| formula | symmetry | system | functional | remark | result | measured |
|---|---|---|---|---|---|---|
| cubic spinel Cr₂CdO₄ | - | - | vdW-DF-cx | in its own antiferromagnetic order | net moment 0.00 μB per atom | - |
| BaZnP2O7 | P-1 | - | PBE0 | of the electrons alone, at long wavelengths | refractive index 1.65; birefringence 0.0509 | - |
| cubic Laves phase Cr₂Nb | - | - | optB88-vdW | - | elastic constant C33 289 GPa; elastic constant C44 57.9 GPa; elastic constant C66 57.9 GPa | - |
| In₃Ru | P4₂/mnm | structure relaxed at the r²SCAN level | r²SCANh | - | theoretical band gap 0.74 eV | - |
| MoNa₂O₄ | Fd3̄m | - | hybrid DFT (HSE06) | - | volume 13.6 Å³ per atom | volume = 13.50 Å³/atom (298 K, diffraction) |
| 2H-MoSe₂ | P6₃/mmc | - | optB86b-vdW | - | elastic constant C33 46.9 GPa; elastic constant C44 16.0 GPa; elastic constant C66 67.6 GPa | C33 = 54.9 GPa (femtosecond pump-probe), C44 = 17.75 GPa (Raman spectroscopy), C66 = 71 GPa (single crystal, micro-Brillouin light scattering) |
| bixbyite Dy₂O₃ | - | structure relaxed at the r²SCAN level | HLE17 | 4f levels left out | theoretical least direct gap 5.37 eV | band gap = 4.9 eV |
| Al₂BeO₄ | Pnma | - | r²SCAN0 | - | volume 8.0 Å³ per atom | volume = 8.14 Å³/atom (diffraction) |